With PBEsol, we obtain for rock-salt TlBr in Fm-3m a lattice parameter a of 6.554 Å, a calculated density of 6.708 g/cm³, a mean distance to the closest neighbouring atom of 3.277 Å and a mean bond length at the Br site for 6-fold coordination of 3.277 Å. When TlBr (B2, Pm-3m) is measured, the density is 7.557 g/cm³. When TlBr (Fm-3m) is measured, a = 6.56 Å (film).
With LDA, we obtain for the point defect Mo$_\text{Cr}$ in CrFeAl$_2$ in P4/mmm (1 in 8) a lattice parameter a of 2.838 Å, a unit cell dimension c of 6.055 Å, an average nearest-neighbor distance at the 14-coordinate dopant site of 2.767 Å and a change in cell volume per atom of 0.936 %.
Calculations on the point defect Zn$_\text{Li}$ (next to 1 Bi, 10 Li and 3 Sb) in Li$_6$SbBi in R-3m (under -0.5% of biaxial strain in the (0001) plane ({111} on the underlying cubic axes), 1 in 24) with PBEsol yield a lattice parameter a of 4.621 Å, a unit cell dimension c of 22.86 Å, an average nearest-neighbor distance at the 14-coordinate dopant site of 3.013 Å and a change in cell volume per atom of 0.466 %.
With r²SCAN, we obtain for rock salt titanium(IV) carbide a lattice parameter a of 4.333 Å. When it is measured, a = 4.329 Å (face-centred cubic).
With PBEsol, we obtain for Ge5SiN8 in Pm a lattice parameter a of 7.973 Å, a lattice parameter b of 3.054 Å, a unit cell dimension c of 7.989 Å and a lattice parameter β (conventional cell) of 119.9 deg.
Calculations on CsHgSb in P63/mmc with r²SCAN yield a lattice parameter a of 4.897 Å and a unit cell dimension c of 11.80 Å.
Calculations on the point defect Al$_\text{Pt}$ in FePtPdNi in Pmmm (25% Al) with PBEsol yield a lattice parameter a of 3.662 Å, a lattice parameter b of 3.761 Å, a unit cell dimension c of 3.752 Å, an average nearest-neighbor distance at the 12-coordinate dopant site of 2.622 Å and a change in cell volume per atom of -0.946 %.
With PBEsol, we obtain for a (001) slab of lead monoselenide (about 9 Å thick) a lattice parameter a of 4.311 Å, a mean distance to the closest neighbouring atom of 2.960 Å and a distance between the outermost atomic planes of 5.983 Å.
With r²SCAN, we obtain for Zr substituting for Y in YAl2 in Fd-3m (1 in 8) a lattice parameter a of 7.808 Å, an average nearest-neighbor distance at the 16-coordinate dopant site of 3.244 Å and a change in cell volume per atom of -1.757 %.
With PBE, we obtain for ordered Mg$_{0.8}$Cd$_{0.2}$S in R3m a lattice parameter a of 4.060 Å, a unit cell dimension c of 49.69 Å, a calculated density of 2.598 g/cm³, a mean distance to the closest neighbouring atom of 2.472 Å and a closest atom–atom distance of 2.460 Å.
Calculations on Te substituting for Sb (next to 4 In) in In2AlSb3 in I-4m2 (1 in 15) with r²SCAN yield a lattice parameter a of 4.558 Å, a unit cell dimension c of 19.46 Å, an average nearest-neighbor distance at the 4-coordinate dopant site of 2.937 Å and a change in cell volume per atom of 1.642 %.
With PBEsol, we obtain for ordered Si$_{0.5}$Sn$_{0.5}$ in F-43m a lattice parameter a of 5.995 Å, a calculated density of 4.525 g/cm³, a mean distance to the closest neighbouring atom of 2.596 Å and a smallest separation between two non-hydrogen atoms of 2.596 Å.